HSE06 hybrid DFT gives monoclinic KLaS4Si [P21] a theoretical direct band gap of 3.81 eV.

r2SCAN meta-GGA gives rhombohedral magnesium thioaluminate (MgAl2S4) [R3m] a theoretical direct band gap of 2.49 eV. Experiment gives MgAl2S4 (Pnma) a band gap of 4.33 eV (single crystal, 13 K, optical absorption).

r²SCAN+rVV10 predicts that rhombohedral Cl6MnNa2 [R-3] has a theoretical direct band gap of 1.81 eV.

r²SCAN+U+rVV10 predicts that MnRe2O8 [C2/m] has a theoretical direct band gap of 2.84 eV.

HSE06 hybrid DFT gives NaAgCl2 [R-3m] a theoretical direct band gap of 4.22 eV.

HSE06 hybrid DFT predicts that cubic ordered CsIn0.5Al0.5H3 [Fm-3m] has a theoretical direct band gap of 2.02 eV.

HSE06 hybrid DFT gives Cs3SrTlPb3 [P21/m] a theoretical direct band gap of 0.50 eV.

HSE06 hybrid DFT predicts that NaMgN [P213] has a theoretical direct band gap of 1.31 eV.

r²SCAN+U gives orthorhombic calcium manganite (CaMnO3) [Imma] a theoretical direct band gap of 1.33 eV. In experiments on CaMnO3 (Pnma), the optical gap is 1.55 eV (at room temperature, from the onset of optical conductivity).

r²SCAN+rVV10 gives NaLiCoS2 [P3m1] a theoretical direct band gap of 1.26 eV.

HSE06 hybrid DFT predicts that orthorhombic Na(HF)2F·H2O [C2221] has a theoretical direct band gap of 8.00 eV.

HSE06 hybrid DFT gives LiReO3 [R3c] a theoretical direct band gap of 0.79 eV.

HSE06+D3 predicts that tetragonal Au2Ba3Lu2O5 [I4/mmm] has a theoretical direct band gap of 2.72 eV, a mass density of 8.80 g/cm3 and a ΔE vs. competing phases of 59 meV/atom.

HSE06 hybrid DFT predicts that rhombohedral AlF6Li2Na [R3] has a theoretical direct band gap of 10.27 eV.

r²SCAN0 predicts that monoclinic O7SSi2 [Cm] has a theoretical direct band gap of 9.00 eV, a mass density of 2.30 g/cm3 and a ΔE vs. competing phases of 20 meV/atom.

r2SCAN meta-GGA predicts that KMn2AsS [Cmcm] has a theoretical direct band gap of 1.31 eV.

HSE06 hybrid DFT gives monoclinic barium selenite (BaSeO3) [P21/m] a theoretical direct band gap of 5.36 eV, a mass density of 4.96 g/cm3 and a ΔE vs. competing phases of -130 meV/atom.

HSE06 hybrid DFT gives hexagonal HfMgS2 [P63/mmc] a theoretical direct band gap of 1.46 eV.

HSE06 hybrid DFT gives tetragonal mercury(II) bromide iodide (HgIBr) [P42mc] a theoretical direct band gap of 2.08 eV. Experiment gives HgIBr (alloy, Cmc21) a band gap of 2.7 eV (approximate absorption edge from UV-vis diffuse reflectance).

HSE06 hybrid DFT predicts that cubic BeLiSb [F-43m] has a theoretical direct band gap of 2.63 eV.

HSE06 hybrid DFT gives double perovskite Ba2O6ScTa [Fm-3m] a theoretical direct band gap of 4.70 eV, a mass density of 7.13 g/cm3 and a ΔE vs. competing phases of -88 meV/atom. In the lab, it shows a band gap of 4.66 eV (powder, diffuse reflectance).

r²SCAN+rVV10 predicts that monoclinic Bi3GdO6 [P21/m] has a theoretical direct band gap of 2.43 eV.

HSE06 hybrid DFT gives Li2BiO2I [Amm2] a theoretical direct band gap of 3.05 eV.

r²SCAN+U predicts that Sc2O3 [Immm] (no spin) has a theoretical direct band gap of 3.85 eV. When Sc2O3 (Ia-3) is measured, the band gap is 5.7 eV.